{"compound": "lead hexafluorozirconate", "space_group": "P2/c", "method": "r2SCAN", "electronic permittivity": 2.98}
{"compound": "Ta3O7F", "space_group": "Cmm2", "method": "HSE06+D3", "electronic permittivity": 4.60, "lowest optical vibration at Γ [cm⁻¹]": 49, "highest vibration at Γ, with the longitudinal shift [cm⁻¹]": 1006, "largest principal Born charge of Ta [e]": 9.50, "largest principal refractive index": 2.36}
{"compound": "FeSiSe", "space_group": "Pmn21", "method": "r2SCAN", "electronic permittivity": 20.71, "lowest optical vibration [cm⁻¹]": 150, "highest vibration at Γ, with the longitudinal shift [cm⁻¹]": 472, "largest principal refractive index": 4.76, "mean Born charge of Fe [e]": -5.46}
{"compound": "Fr3BiBr6", "space_group": "P42/m", "method": "r2SCAN", "electronic permittivity": 3.46}
{"compound": "calcium zirconium borate", "space_group": "R-3", "method": "r2SCAN", "electronic permittivity": 3.29, "lowest optical vibration at Γ [cm⁻¹]": 157, "highest vibration at Γ, with the longitudinal shift [cm⁻¹]": 1392}
{"compound": "ZnBeSi2O6", "space_group": "R-3", "method": "r2SCAN", "electronic permittivity": 2.42}
{"compound": "Na2Ca(CO3)2", "space_group": "P1", "method": "r2SCAN", "electronic permittivity": 2.40, "lowest optical vibration [cm⁻¹]": 80, "highest vibration at Γ, with the longitudinal shift [cm⁻¹]": 1588, "polar coupling factor 1/ε∞ − 1/ε0": 0.279}
{"compound": "Ba3WO6", "space_group": "R-3", "method": "r2SCAN", "electronic permittivity": 4.20, "lowest optical vibration at Γ [cm⁻¹]": 69, "highest vibration at Γ, with the longitudinal shift [cm⁻¹]": 793, "mean frequency of the polar vibrations [cm⁻¹]": 94}
{"compound": "GeI3F", "space_group": "R3m", "method": "r2SCAN", "electronic permittivity": 3.64}
{"compound": "lithium fluoride", "method": "r2SCAN", "electronic permittivity": 1.99, "lowest optical vibration at Γ [cm⁻¹]": 319, "highest vibration at Γ, with the longitudinal shift [cm⁻¹]": 659, "experimental value": "electronic permittivity = 1.96"}
{"compound": "lithium trifluoroberyllate", "space_group": "Fmmm", "method": "r2SCAN", "electronic permittivity": 1.61}
{"compound": "LiAl(CN2)2", "space_group": "Pbcn", "method": "r2SCAN", "electronic permittivity": 3.49}
{"compound": "Na2BeF4", "space_group": "P21/c", "method": "r2SCAN", "electronic permittivity": 1.75, "lowest optical vibration [cm⁻¹]": 81, "highest vibration at Γ, with the longitudinal shift [cm⁻¹]": 948, "polar coupling factor 1/ε∞ − 1/ε0": 0.348}
{"compound": "LiCuO2", "space_group": "C2/m", "method": "r2SCAN", "electronic permittivity": 6.50, "lowest optical vibration at Γ [cm⁻¹]": 150, "highest vibration at Γ, with the longitudinal shift [cm⁻¹]": 727, "mean frequency of the polar vibrations [cm⁻¹]": 284}
{"compound": "ordered TlI1.5Br0.5", "space_group": "I4mm", "method": "r2SCAN", "electronic permittivity": 5.68, "lowest optical vibration at Γ [cm⁻¹]": 17, "highest vibration at Γ, with the longitudinal shift [cm⁻¹]": 168}
{"compound": "orthorhombic magnesium silicon nitride", "method": "r2SCAN", "electronic permittivity": 4.08, "lowest optical vibration [cm⁻¹]": 223, "highest vibration at Γ, with the longitudinal shift [cm⁻¹]": 1036, "polar coupling factor 1/ε∞ − 1/ε0": 0.125}
{"compound": "CsCu2Cl3", "space_group": "Cmcm", "method": "r2SCAN", "electronic permittivity": 3.14, "lowest optical vibration [cm⁻¹]": -47, "highest vibration at Γ, with the longitudinal shift [cm⁻¹]": 288}
{"compound": "LiAcSbH", "space_group": "P3m1", "method": "HSE06", "electronic permittivity": 10.02, "lowest optical vibration at Γ [cm⁻¹]": 107, "highest vibration at Γ, with the longitudinal shift [cm⁻¹]": 839, "mean frequency of the polar vibrations [cm⁻¹]": 131}
{"compound": "AgPbMgF5", "space_group": "C2/c", "method": "r2SCAN", "electronic permittivity": 3.09, "lowest optical vibration at Γ [cm⁻¹]": 29, "highest vibration at Γ, with the longitudinal shift [cm⁻¹]": 545, "polar coupling factor 1/ε∞ − 1/ε0": 0.286}
{"compound": "scheelite erbium orthovanadate", "method": "r2SCAN", "electronic permittivity": 4.67, "lowest optical vibration at Γ [cm⁻¹]": 117, "highest vibration at Γ, with the longitudinal shift [cm⁻¹]": 919, "mean frequency of the polar vibrations [cm⁻¹]": 202}
{"compound": "As2SO6", "space_group": "P21212", "method": "r2SCAN", "electronic permittivity": 3.24}
{"compound": "RbBaBr3", "space_group": "R3c", "method": "r2SCAN", "electronic permittivity": 2.59}
{"compound": "CsBa2I4Cl", "space_group": "I4/mcm", "method": "r2SCAN", "electronic permittivity": 3.55}
{"compound": "KBr2Cl", "space_group": "P4/mmm", "method": "r2SCAN", "electronic permittivity": 3.53}